According to PBEsol, CuCo3 (P-6m2) (+3.38% shear strain between [1-100] and [0001]) has an average DOS within approximately ±0.2 eV of the Fermi level of 1.032 states/eV per atom, a mean magnitude of the group velocity on the Fermi surface of 2.725 10⁵ m/s, a spin polarization P close to the Fermi level of -67.14 %, a largest on-site spin moment of 1.650 μB, a total energy per atom referenced to zero strain of 2.750 meV/atom and a σ_shear of 2.426 GPa.
According to PBE, Fe2Pt3Co3 (P-4m2) has a mean atomic volume of 13.1 Å³ per atom.
According to PBE, nickelous bromide (P-3m1) has a theoretical band gap of 0.63 eV. In experiments on NiBr2 (R-3m), the band gap is 3.5 eV (single crystal, 100 K, photoconductivity).
According to HSE03, SrCaRu2O6 (P4/mmm) has a theoretical band gap of 0.00 eV.
At the PBE level, calcium zirconium trioxide (P4mm) shows a conduction-band effective mass of 0.67 mₑ.
According to PBEsol, tantalum(III) nitride (P6_3/mmc) has a D(EF) of 0.279 states/eV per atom, a mean magnitude of the group velocity on the Fermi surface of 4.551 10⁵ m/s and a relative total energy (P-62m phase taken as zero) of 212.1 meV/atom.
At the LDA level, W3Ge2Si4 (Cm) (at 8 GPa) shows a mean atomic volume of 13.2 Å³ per atom.
According to r2SCAN+rVV10, BaCuHfO4 (I4mm) (pressure: 8 GPa) (remark: doubtful) has an average DOS within approximately ±0.2 eV of the Fermi level of 0.090 states/eV per atom.
According to SevenNet-0+D3(BJ) (machine-learned potential), indium orthoarsenate (P3_121) has a bulk modulus K of 22 GPa.
According to PBE, stannite Cu2MnSnSe4 (I-42m) (+1.8% shear strain between [001] and [100]) has a magnetic moment of 0.59 μB per atom.
According to PBE, WZ aluminium arsenide ((0001) plane strained biaxially by +1%) has a lowest Γ-point phonon frequency excluding acoustic modes (imaginary reported as negative) of 71.15 cm^-1, a one-third of the trace of the high-frequency dielectric tensor of 9.580 and a direction-averaged n(0) of 3.095. In the lab, unstrained AlAs (F-43m) shows an electronic permittivity of 8.16. In the lab, unstrained AlAs (zincblende, F-43m) shows a refractive index of 3.2 (298 K).
According to PBEsol, Mg4CuSe5 (I4/mmm) has a mean atomic volume of 19.4 Å³ per atom.
According to PBE0@PBE, β-tritin tetranitride has a theoretical band gap of 1.94 eV. Experiment gives Sn3N4 (γ, spinel, Fd-3m) a band gap of 1.55 eV.
According to MACE-MPA-0 (machine-learned potential), ordered W0.5Mo0.5 (Cmmm) ((001) in-plane biaxial strain of -3.6%, no out-of-plane cell relaxation) has a lowest Γ-point phonon frequency excluding acoustic modes (imaginary reported as negative) of 174.9 cm^-1.
According to PBEsol, ordered Sn0.5Ge1.5Pb (I-4m2) (uniaxial strain ε = +1.5% along [100]) has a cell length c of 18.66 angstrom, a calculated density of 6.759 g/cc, a mean nearest-neighbour (NN) spacing of 2.702 angstrom, a minimum first-shell coordination distance d_min of Ge of 2.672 angstrom, a longest Ge–neighbour distance in the first coordination sphere of 2.737 angstrom and a mean lateral strain ε_lat of -0.426 %.
According to LDA, TiAsCl (P3m1) (remark: doubtful) has a conduction-band effective mass of 0.92 mₑ.